Computed values

Measurements on SiSe2 (Ibam) find a volume of 28.25 Å³/atom (diffraction). Within PET-OMat-S (machine-learned potential), SiSe2 (space group P21/c) is found to have a volume per atom of 28.4 Å³/atom.
Within SevenNet-0 (machine-learned potential), Cu2Fe5V (space group I4/mmm) is found to have a C11 of 204.5 GPa, a C12 of 240.1 GPa, a C13 of 131.9 GPa, a C33 of 179.4 GPa and a C44 of 69.16 GPa.
Within HSE06+D3, C12H10N2Te2 (space group P1) is found to have a lattice constant a of 5.335 Å, a b lattice parameter of 7.156 Å, a unit cell dimension c of 8.908 Å, a theoretical density of 2.296 g cm⁻³ and an avg. NN distance rNN of 1.249 Å.
Within HSE06 hybrid DFT, VTaBi2O8 (space group P2/c) is found to have a calculated Eg^dir of 3.836 eV.